DFT results

Crystal  Symmetry  Case  observed  Method  Remark  Average volume per atom [Å3/atom]
V2MoRu  Fm-3m  -  -  rSCAN  -  13.7
CuAu-ordered GaAlAs2  -  -  -  DFT-PBEsol  -  23.0
Nb2H  C222  -  -  DFT-HSE06  -  12.9
Pd2InTi  P4/mmm  -  -  DFT-HSE06  -  16.7
rock-salt YN  Fm-3m  -  volume 14.50 Å³/atom (diffraction)  DFT-PBEsol  -  14.3
CaIn2TiO6  R3  -  -  LDA+U  -  12.2
Ni2Ge  P63/mmc  -  -  WC  -  11.5
CuHg2GaTe4  I-4  -  -  PET-OMat-S (machine-learned potential)  -  32.2
Mg2SiTe4  I-42m  -  -  r²SCAN+D4  -  34.1
Cd2SnSiBi4  I-4  -  -  DFT (LDA)  -  33.9
AlPt2Si2  C2/m  -  -  MACE-MPA-0 (machine-learned potential)  -  16.2
TiMnRhSi  F-43m  -  -  PET-OMat-S (machine-learned potential)  -  12.8
Ga2AlSb2As  Imm2  -  -  SevenNet-0 (machine-learned potential)  -  27.7
AlNi3Pt4  I4/mmm  -  -  DFT-HSE06  -  13.6
WAlO4  Cmmm  +1.2% isotropic strain within the (010) plane  unstrained WAlO4 (C2/m): volume 9.78 Å³/atom (diffraction)  DFT-r2SCAN  -  10.1
VSe  P63/mmc  -2.4% biaxial strain in the (0001) plane  unstrained VSe (P63/mmc): volume 16.59 Å³/atom (diffraction)  DFT-HSE06  not the ground state  18.8
Ga3AlP4  P-4m2  +1.5% isotropic strain within the (001) plane  -  LAK  -  21.3
white P  P-1  P = 1.5 GPa  P (P-1) at ambient pressure: volume 26.47 Å³/atom (158 K, diffraction)  rVV10  -  23.6
Pb2SnZnS4  Pm  -  -  MS2  -  27.4
TaNbBi2  Pmm2  +2% biaxial strain in the (010) plane  -  DFT-r2SCAN  -  23.3
RaCu2Cl6  Immm  -  -  PET-MAD-S 1.6 (machine-learned potential)  -  24.7
LaPd4Zn  Cmmm  -1.5% isotropic strain within the (100) plane  -  PET-OMat-S (machine-learned potential)  -  18.2
Ca4MgTe2S3  Imm2  -  -  MS-PBEl  -  26.6
ZnAsS3  C2/m  +0.5% isotropic strain within the (001) plane  -  r²SCAN+D3(BJ)  -  20.8